{"formula": "Hf4GeSn3", "sg": "#215", "xc": "PET-OMat-S (machine-learned potential)", "remark": "without LO-TO splitting", "highest zone-center phonon frequency [cm-1]": 197}
{"formula": "BaMg2Zn2", "sg": "#65", "xc": "HSE12s", "remark": "without LO-TO splitting", "highest zone-center phonon frequency [cm-1]": 202}
{"formula": "La3P2O", "sg": "#71", "xc": "r²SCAN", "remark": "without LO-TO splitting", "highest zone-center phonon frequency [cm-1]": 287}
{"formula": "Cu2CdGeSe2S2", "sg": "#1", "xc": "GGA-PBEsol", "remark": "without LO-TO splitting", "highest zone-center phonon frequency [cm-1]": 336}
{"formula": "NiCrF6", "sg": "#148", "xc": "GGA-PBEsol", "remark": "not the ground state; without LO-TO splitting", "highest zone-center phonon frequency [cm-1]": 557}
{"formula": "In2Ga2PSb3", "sg": "#8", "case": "pressure: 3 GPa", "xc": "GGA-PBEsol", "remark": "without LO-TO splitting", "highest zone-center phonon frequency [cm-1]": 353}
{"formula": "Mn3Al", "sg": "#225", "xc": "GGA-PBEsol", "remark": "not the ground state; without LO-TO splitting", "highest zone-center phonon frequency [cm-1]": 403}
{"formula": "Cu3Ag", "sg": "Cmmm", "xc": "HSE", "remark": "without LO-TO splitting", "highest zone-center phonon frequency [cm-1]": 224}
{"formula": "manganese aluminum boride MAB phase", "case": "uniaxially strained by -1% along [100]", "xc": "GGA-PBEsol", "remark": "without LO-TO splitting", "highest zone-center phonon frequency [cm-1]": 935}
{"formula": "Al5AsSb4", "sg": "I-4", "case": "at 1 GPa", "xc": "GGA-PBEsol", "remark": "without LO-TO splitting", "highest zone-center phonon frequency [cm-1]": 335}
{"formula": "CaZn2As2", "sg": "#164", "xc": "LDA", "remark": "without LO-TO splitting", "highest zone-center phonon frequency [cm-1]": 220}
{"formula": "3R-WS2", "sg": "R3m", "xc": "r2SCAN+D3(BJ)", "remark": "without LO-TO splitting", "highest zone-center phonon frequency [cm-1]": 438, "expt.": "WS2 (P63/mmc): highest zone-centre phonon 438.3 cm⁻¹ (powder, 300 K, infrared reflectance)"}